DFT results

rhombohedral HgMg₃S₃Te (space group R3m, #160)
functional: LDA
remark: doubtful: it includes the strain energy of another functional's geometry
ΔHf: -1.1 eV atom⁻¹

hexagonal Nb₆CuP₂ (space group P6̄2m, #189)
functional: HSE06
ΔHf: -0.5 eV atom⁻¹

tetragonal Nb₂VMo (space group P4/mmm, #123)
functional: RPA@r2SCAN
remark: doubtful: it includes the strain energy of another functional's geometry
ΔHf: 0.0 eV atom⁻¹

InSiO3 (space group P-31m)
functional: PBEsol
ΔHf: -2.0 eV atom⁻¹

Au2InBi2 (space group P63/mmc)
functional: PBEsol
ΔHf: -0.1 eV atom⁻¹

NbMo2Se2Te4 (space group P3m1)
functional: HSE06
remark: doubtful: it includes the strain energy of another functional's geometry
ΔHf: -0.5 eV atom⁻¹

tetragonal Ti₂TaVN₂ (space group P4mm, #99)
functional: PET-OMat-S (machine-learned potential)
ΔHf: -1.2 eV atom⁻¹

orthorhombic USb₂ (space group Pnma, #62)
functional: AM05
remark: doubtful: it includes the strain energy of another functional's geometry
ΔHf: -0.1 eV atom⁻¹
experimental value: USb2 (P4/nmm): formation enthalpy -176 kJ/mol (at 298 K, from a table of recommended values)